Simulation summary

Sr2LaNbO6 [P4/mmm]
functional: SevenNet-0 (machine-learned potential)
formation energy from the elements: -2.73 eV atom⁻¹

Ni₂InSb [P2₁, #4], 4 GPa
functional: GGA-PBE
lattice parameter a: 4.944 angstrom
b: 5.114 angstrom
unit-cell parameter c: 5.146 angstrom
volumetric mass density: 9.075 g/cm3
average nearest-neighbor distance: 2.587 angstrom

Li2CdSn [Fm-3m]
functional: GGA-PBEsol
near-Fermi-level density of states (DOS, window half-width ≈ 0.2 eV): 0.327 states/eV per atom

BaSr₃F₈ [Pm3̄m, #221]
functional: GGA-PBE
formation energy from the elements: -3.91 eV atom⁻¹

manganese phosphorus trisulfide (MnPS₃) [C2/m, #12], shear strain of +5.4% between the [010] and [100] directions
functional: rev-vdW-DF2
magnetization M: 0.00 Bohr magnetons per atom

InScO₃ [C2/m, #12]
functional: HSEsol
calculated band gap: 4.48 eV

CaMnCO₄ [Ccc2, #37]
functional: PBE+U
formation energy from the elements: -2.37 eV atom⁻¹

platinum diselenide (PtSe₂), atomically thin sheet, ε_biax = -1.5% in plane
functional: GGA-PBEsol
average nearest-neighbor distance: 2.490 angstrom
thickness between the outermost atoms: 2.664 angstrom
minimum first-shell distance around Pt: 2.490 angstrom
longest Pt–neighbour distance in the first coordination sphere: 2.490 angstrom

delta′-dititanium nitride, +1.5% equibiaxial strain in (001)
functional: GFN1-xTB (tight binding)
V/N: 12.3 Å³/atom
measured: unstrained Ti2N (I41/amd): volume 12.58 Å³/atom (diffraction)

PtPdSi₂ [Pmc2₁, #26], +1.2% equibiaxial strain in (010)
functional: GGA-PBE
longest Pd–neighbour distance in the first coordination sphere: 2.937 angstrom
ε_⊥ (normal to the (010) plane): -1.167 %

TiMn₂ Laves phase, -1.5% uniaxial strain parallel to [11̄00]
functional: GGA-PBE
near-Fermi-level density of states (DOS, window half-width ≈ 0.4 eV): 1.259 states/eV per atom

MgBiVO5 [P21/c], +2.4% biaxial strain in the (001) plane
functional: GGA-PBEsol
remark: doubtful
reciprocal of the direction-averaged inverse hole effective mass: 2.107 m₀

Cd5Zn3SSe7 [R3m], -3.6% biaxial strain in the (0001) plane, other dimensions held
functional: GGA-PBEsol
strain energy per atom: 29.61 meV/atom
average in-plane stress (σ_xx + σ_yy)/2 (tensile > 0): -5.326 GPa

WMoO₆ [P4mm, #99]
functional: WC
V/N: 14.0 Å³/atom

InAlO₃ [Cm, #8]
functional: GGA-PBE
minimum first-shell distance around Al: 1.812 angstrom
longest Al–neighbour distance in the first coordination sphere: 2.061 angstrom

Sr₂BN₂I [R3̄m, #166]
functional: GGA-PBEsol
V/N: 22.8 Å³/atom
measured: Sr2BN2I (P21/m): volume 23.97 Å³/atom (diffraction)